Calculated properties

Formula; Symmetry; Case; Functional; Remark; Result; observed
TiCo₂Ge; I4/mmm; -; DFT (PBEsol); -; net magnetic moment 0.5 μB per atom; TiCo2Ge (phase not stated): saturation moment per atom = 0.485 μB (at 4.2 or 5 K)
α-silver gallate; -; P = 5 GPa; hybrid DFT (HSE06); -; volume 12 Å³ per atom; AgGaO2 (Pna21) at ambient pressure: volume = 13.59 Å³/atom (293 K, diffraction)
In₃Al₂NAs₄; R3m; -; DFT (r2SCAN); -; density of states within about 0.2 eV of the Fermi level 0.049 states/eV per atom; -
Ta₃Ru₄Cu; Pmmm; uniaxial strain ∥ [001]: +4.5%; hybrid DFT (HSE06); without LO-TO splitting; highest zone-center phonon frequency 235 cm⁻¹; -
B19 VPt; Pmma; +1.6% uniaxial strain along [010], other dimensions held; DFT (r2SCAN); -; "density of states within about 0.2 eV of the Fermi level 0.985 states/eV per atom; mean Fermi velocity 3.185 10⁵ m/s; energy relative to the unstrained cell 5.720 meV/atom; uniaxial stress, positive in tension 8.020 GPa"; -
L12 FePd₃; -; biaxially strained by +4.5% in the (110) plane, cell otherwise fixed; DFT (PBEsol); -; "density of states within about 0.2 eV of the Fermi level 0.921 states/eV per atom; mean Fermi velocity 2.872 10⁵ m/s; spin polarisation near the Fermi level -49.05 %; largest spin moment on one atom 3.412 μB; energy relative to the unstrained cell 70.90 meV/atom; mean in-plane stress, positive in tension 15.96 GPa"; unstrained FePd3 (Pm-3m): ordered moment = 3 μB (for Fe, atomically ordered, neutron diffraction)
PtNiSi₄; R3̄m; -; TPSS; -; density of states within about 0.2 eV of the Fermi level 0.318 states/eV per atom; -
NaMg4Sb3; R-3m; -; DFT (r2SCAN); -; volume 28 Å³ per atom; -